Formula	Space group	System	lab value	Functional	Remark	Calculated band gap [eV]
Zn$_{6}$Te$_{5}$S	Cm, No. 8	-	-	TASK	-	1.97
TlAlSSe	Pm, No. 6	-	-	HISS	-	1.07
ZrPtNi4	F-43m	at 7.5 GPa	-	N12	-	0.00
Sc$_{3}$TaO$_{7}$	C222$_{1}$, No. 20	-	-	DFT-HSE06	-	5.14
Sr$_{2}$BeSb$_{2}$	Cmc2$_{1}$, No. 36	-	-	HSE12s	-	0.00
NaLi$_{2}$BiBr$_{6}$	R$\bar{3}$, No. 148	biaxially strained by +1.5% in the (0001) plane	-	DFT-HSE06	-	4.20
TeOSe	P2$_{1}$/m, No. 11	-	-	HSE12	-	2.19
Hg$_{3}$ZnS$_{3}$Te	Pm, No. 6	-	-	DFT-HSE06	-	0.56
RuAl$_{7}$	Pmmm, No. 47	-	-	DFT-HSE06	-	0.00
Li$_{2}$Cd$_{2}$PAs	R3m, No. 160	-	-	DFT-HSE06	-	1.02
RbScSe$_{2}$	R$\bar{3}$m, No. 166	-	-	DD-r²SCANH	-	2.86
CsPdO$_{6}$Cl	P312, No. 149	-	-	SCAN	-	2.12
SrMnCoP2	I-4m2	on the lattice of SrMnIrP2	-	DFT-HSE06	-	0.00
BeMg$_{3}$Te$_{4}$	Cm, No. 8	-	-	DFT-r2SCAN	-	2.85
B3 beryllium sulphide	-	biaxially strained by -1% in the (110) plane	unstrained BeS (F-43m): band gap = 5.5 eV	DFT-r2SCAN	-	3.48
SbFeO$_{3}$	Pm, No. 6	-	-	HSEsol	not the ground state	2.18
ZnO (zinc(II) oxide)	P3m1, No. 156	-	ZnO (phase not stated): band gap = 3.35 eV (bulk, listed as optical band gap)	DFT-HSE06	-	2.42
Ca$_{2}$PdAu	Fm$\bar{3}$m, No. 225	biaxially strained by -0.5% in the (110) plane	-	DFT-HSE06	-	0.00
Ca$_{2}$STe	R3m, No. 160	-	-	DFT-HSE06	-	3.13
NaZrAsO$_{5}$	C2/c, No. 15	-	-	rev-vdW-DF2	-	3.24
Ta$_{2}$GeSi$_{3}$	P4/nmm, No. 129	in the unit cell of W$_{2}$GeSi$_{3}$	unstrained TaGe0.5Si1.5 (alloy): band gap = 0 eV (metallic, no gap)	HISS	-	0.00
HfPdAl$_{2}$	P4/mmm, No. 123	-	-	DFT-HSE06	-	0.00
PbS (lead(II) sulfide)	P2$_{1}$/m, No. 11	at 3 gigapascals	PbS (Fm-3m) at ambient pressure: band gap = 0.42 eV (300 K)	DFT-HSE06	-	1.01
AlBAs2	P-4m2	+1.6% uniaxial strain along [001], other dimensions held	-	DFT-HSE06	-	1.32
LaCuN	P4$_{2}$/mmc, No. 131	-	-	DFT-HSE06	-	0.00
AgNCO	Cmcm, No. 63	-	optical gap = 4.0 eV (optical)	PBE0	-	4.02
Al$_{3}$PAsSb	P3m1, No. 156	-	-	DFT (LDA)	-	0.20
Co2RuSi2	I4/mmm	+2% biaxial strain in the (001) plane, other dimensions held	-	DFT-r2SCAN	-	0.00
Bi$_{2}$In$_{2}$S$_{5}$O	P1, No. 1	biaxially strained by -2.25% in the (010) plane	-	DFT-HSE06	-	1.90
CsKSb$_{2}$SSe$_{3}$	P1, No. 1	-2.25% biaxial (001) strain at constant perpendicular cell length	-	DFT-r2SCAN	-	1.80
Ti2CoAl2	P-1	-	-	PBEsol+SOC	-	0.00
A15 V$_{3}$Sn	Pm$\bar{3}$n, No. 223	biaxially strained by -0.5% in the (001) plane	unstrained V3Sn (A15, Pm-3n): band gap = 0 eV (a metal, no gap)	MS1	-	0.00